According to WC, GeTe₂ [I4/mcm] has an electronic density of states near the Fermi level (within about 0.2 eV) of 0.304 states/eV per atom.
At the PBEsol level, Zn₂Lu [P6/mmm] shows an enthalpy of formation of -0.4 eV atom⁻¹.
At the SevenNet-0 (machine-learned potential) level, Al₅Co₄Mn [P4/mmm] shows a bulk modulus K of 182 GPa.
At the optB88-vdW level, ordered TiS₀.₂Se₁.₈ [P3m1] shows an electronic density of states near the Fermi level (within about 0.4 eV) of 0.371 states/eV per atom.
According to SCAN, ZnCu₂Hf [P4/mmm] has an electronic density of states near the Fermi level (within about 0.2 eV) of 0.632 states/eV per atom and a Fermi-surface average of vF of 5.165 10⁵ m/s.
At the r²SCAN level, PbLaFeSnO6 [Pc] (remark: not the ground state) shows a computed bandgap energy of 1.5 eV.
According to LDA, Bi₂SnZn [P4/mmm] (remark: doubtful: it includes the strain energy of another functional's geometry) has an enthalpy of formation of 0.2 eV atom⁻¹.
According to r2SCAN+rVV10, Pt₆TiGe₆ [P6/mmm] has a net magnetic moment μ of 0.1 μB/atom.
According to PET-OMAD-S (machine-learned potential), InAl3PSb3 [R3m] has a lowest ω_opt(Γ) (< 0 if imaginary) of 38.60 1/cm.
At the MACE-MPA-0 (machine-learned potential) level, Cu₃Co₃Mo₄ [P3m1] (remark: without LO-TO splitting) shows an ω_max(Γ) of 228 1/cm.
According to r²SCAN, Sn₃P₄ [P-43m] has a me* of 0.33 m_0.
According to mBEEF, Hf3RuRh2 [P4/mmm] (at 4 GPa) has a computed bandgap energy of 0.0 eV.
At the PBEsol level, Al2Te3 [Imm2] shows a computed minimum direct band gap of 0.851 eV. In experiments on Al2Te3 (hexagonal, P63mc), the band gap is 2.2 eV.
According to LDA, C₁₆H₁₂O₂Se₉ [P-1] (keeping the C₁₆H₁₂O₂S₉ lattice) has a hole effective mass mh* harmonically averaged over directions of 1.646 m_0.
At the PET-OMat-S (machine-learned potential) level, Ge8Si7C [R3m] shows a C44 of 47.97 GPa, a Poisson's ratio from the Hill-averaged bulk and shear moduli of 0.218, an estimated Vickers hardness (empirical correlation) of 7.860 GPa, a longitudinal acoustic velocity (polycrystalline average) of 6.051 km s⁻¹, a shear sound speed (polycrystalline) of 3.634 km s⁻¹ and a Debye temperature ΘD from the average sound velocity of 435.2 K.
At the GFN1-xTB (tight binding) level, MoNbS₄ [R3m] (under 3 GPa) (remark: doubtful: the average over energy may be far from the value at the Fermi level itself, and can even change the other way) shows an electronic density of states near the Fermi level (within about 0.2 eV) of 0.722 states/eV per atom.
According to r²SCAN, PdTe [Fm-3m] (+0.5% biaxial strain in the (001) plane) has a lowest ω_opt(Γ) (< 0 if imaginary) of 132.4 1/cm.
At the HSE06 level, Ta3Co2 [I4/mmm] shows a computed bandgap energy of 0.0 eV.
According to SevenNet-0 (machine-learned potential), In₆PtNi₃La [Amm2] has a Voigt–Reuss–Hill shear modulus of 17.66 GPa, a Hill-averaged Young's modulus of 49.80 GPa, a Poisson's ratio from the Hill-averaged bulk and shear moduli of 0.410, a longitudinal acoustic velocity (polycrystalline average) of 3.558 km s⁻¹, a shear sound speed (polycrystalline) of 1.391 km s⁻¹ and a Debye temperature ΘD from the average sound velocity of 173.4 K.
At the LDA level, MnPtCo₂ [Pmmm] (remark: not the ground state; doubtful: the cells may be in different spin or electronic states, so their differences needn't come from the stated change) shows a cell volume per atom of 11 Å³/atom.
At the LDA level, CTe2 [P42/mnm] (at 2 GPa) shows a cell volume per atom of 27 Å³/atom.
According to HSE06, ordered Cu₂NiSi₀.₅Ge₀.₅O₅ [Cm] ([001] axis strained uniaxially by +1.5%) has a largest single-site spin moment (m_max) of 1.735 μB.
According to MACE-MPA-0 (machine-learned potential), TaPb₂AlO₆ [Fm-3m] has a bulk modulus K of 166 GPa.
At the r2SCAN+D3(BJ) level, Sc4Sb2Se9 [Cm] shows an enthalpy of formation of -1.4 eV atom⁻¹.
At the HSE06 level, V₂Sr₂O₇ [Cmcm] (keeping the Sr₂Ta₂O₇ lattice) shows a computed minimum direct band gap of 2.423 eV. In experiments on unstrained V2Sr2O7 (P-1), the band gap is 2.97 eV (powder, UV-visible absorption edge).
At the LDA level, ordered Ag₂Cd₀.₅Hg₀.₅Br₄ [Amm2] shows a cell volume per atom of 28 Å³/atom.
According to WC, K₆AsBi [P-6m2] ((10-10) plane strained biaxially by -0.5%) has a cell volume per atom of 40 Å³/atom.
According to LDA, Bi₂SnGa [Fm-3m] has a lowest ω_opt(Γ) (< 0 if imaginary) of 65.10 1/cm.
According to PBEsol+D3(BJ), C₈H₁₂ [C2/c] (under 2 GPa) has a computed bandgap energy of 5.8 eV.
According to HSE06, ZnVO3 [C2/c] (spins alternating (001) planes) has a net magnetic moment μ of 0.0 μB/atom.
According to PBEsol, 2H delafossite GaCuO₂ ([0001] axis strained uniaxially by +2%) has a lowest ω_opt(Γ) (< 0 if imaginary) of 54.05 1/cm, an orientationally averaged electronic relative permittivity εr,∞ of 6.019 and a zero-frequency electronic refractive index (directional average) of 2.453.
According to HISS, Pb₃STe₂ [P-3m1] has a cell volume per atom of 31 Å³/atom.